Computed values

Measurements on CuFeO2 (R-3m) find a thermal conductivity of 8.6 W/(m K) (301 K). At the Boltzmann equation in r2SCAN+U level, delafossite CuFeO2 in R-3m (remark: without scattering by spins) shows a lattice thermal conductivity anisotropy κ_max/κ_min at 300 K (r2SCAN+U, BTE) of 2.01, a lattice thermal conductivity along the least conductive direction at 300 K (BTE, r2SCAN+U) of 16.91 W m-1 K-1 and an isotropically averaged lattice contribution to the thermal conductivity at 300 K (DFT+U, r2SCAN functional) of 22.59 W m-1 K-1.